DFT results

* rock-salt ZnTe in Fm-3m: DFT-LDA (remark: without LO-TO splitting) highest Γ-point phonon frequency 102 cm⁻¹ [expt.: ZnTe (zinc blende, F-43m): highest zone-centre phonon = 177 cm⁻¹ (single crystal, 300 K, off-resonance Raman)]
* L12 PdCu3, -3% equibiaxial strain in (001): DFT (PBEsol) volume 12 Å³/atom [expt.: unstrained PdCu3 (Pm-3m): volume = 12.56 Å³/atom (diffraction)]
* TiHf2NbO8 in Pmmm, -2.4% equibiaxial strain in (100): SCAN total magnetic moment per atom 0.0 μB per atom
* Li2BiNbO6 in R3, -1.5% equibiaxial strain in (0001): DFT (PBEsol) (remark: doubtful) orientationally averaged effective hole mass (harmonic average) 2.216 m0
* Hf2WVO8 in C2/m, -3% equibiaxial strain in (001): DFT (PBE) volume 12 Å³/atom
* Fe2CoCu in P2/m, +2.4% biaxial strain in the (001) plane: DFT (PBE) volume 12 Å³/atom
* GeSb2Se2Te2, sheet: DFT-LDA me* 0.10 m0
* Cu2CdSnO4 in C2/m, +0.75% biaxial strain in the (001) plane: PBE+U+D3(BJ) volume 14 Å³/atom
* Mo2S3Se in P-6m2: optB88-vdW volume 19 Å³/atom
* tantalum metal (Ta) in Im-3m: CHGNet 0.3.0 (machine-learned potential) compression modulus 195 GPa [expt.: bulk modulus = 196 GPa (bcc, single crystal, 300 K, adiabatic)]
* PdNi5Al6 in C2/m, -0.75% equibiaxial strain in (010): SevenNet-l3i5 (machine-learned potential) ΔE vs. the undeformed cell 0.324 meV per atom, half-trace of the in-plane stress tensor (compression negative) -0.534 GPa
* stannite-type Cu2HgGeS4, uniaxial strain ∥ [110]: +2.25%: DFT (PBEsol) ΔE vs. the undeformed cell 2.451 meV per atom, longitudinal stress in uniaxial tension (+) or compression (−) 1.879 GPa
* bcc molybdenum: r2SCAN meta-GGA elastic stiffness c44 106.0 GPa, ν_VRH 0.298, vL (polycrystal) 6.598 km s⁻¹, transverse wave speed cT in a polycrystalline solid 3.536 km s⁻¹, elastic Debye temperature θD 469.5 K [expt.: C44 = 108.9 GPa (bcc, 298 K), Poisson's ratio = 0.31 (polycrystal, 295 K), longitudinal speed of sound = 6250 m/s (298 K), transverse speed of sound = 3.35 km/s (bcc), Debye temperature = 460 K (bcc)]
* Sc2ZrAs2S2 in Pmmm: SevenNet-l3i5 (machine-learned potential) Hill shear modulus 41.88 GPa, polycrystalline Young's modulus (Hill) 108.5 GPa, ν_VRH 0.295, vL (polycrystal) 5.756 km s⁻¹, transverse wave speed cT in a polycrystalline solid 3.105 km s⁻¹, elastic Debye temperature θD 370.7 K
* CuNiSeTe in R3m: DFT (PBEsol) enthalpy of formation -0.1 eV per atom
* TiTa4VC4 in C2/m, +1% biaxial strain in the (001) plane: DFT (PBEsol) largest Ti–ligand distance in the first coordination shell 2.182 Å, (001) out-of-plane strain -0.591 %
* InGaS2 in P-6m2: GW (G0W0@PBE) theoretical energy gap 1.8 eV
* NbSbBr in P-6m2: rev-vdW-DF2 theoretical energy gap 0.0 eV
* K2NaAlF6 in Fm-3m, +2% biaxial strain in the (111) plane: PET-MAD-S 1.6 (machine-learned potential) ΔE vs. the undeformed cell 3.026 meV per atom, half-trace of the in-plane stress tensor (compression negative) 1.828 GPa
* CdZnSe2 in P-4m2: DFT (PBEsol) lowest ω_opt(Γ) (< 0 if imaginary) 51.76 cm⁻¹
* B8 aluminium phosphide, +1% equibiaxial strain in (0001): DFT-LDA (remark: without LO-TO splitting) highest Γ-point phonon frequency 445 cm⁻¹
* GeCSi6 in Cm: r2SCAN meta-GGA lattice parameter a 12.84 Å, lattice parameter b 3.662 Å, unit cell dimension c 6.180 Å, ρ_calc 2.906 g cm⁻³, nearest-neighbor distance averaged over all atoms 2.147 Å, lattice parameter β (conventional cell) 95.68 °
* Hg2SeTe in R3m, at the lattice parameters of Cd2SeTe: PBE0 (remark: doubtful: the k-mesh, or the interpolation on it, may be too coarse) theoretical minimum direct energy gap 0.448 eV
* AlB2-type holmium diboride, -1% equibiaxial strain in (0001): DFT (PBE) volume 12 Å³/atom [expt.: unstrained HoB2 (P6/mmm): volume = 11.85 Å³/atom (diffraction)]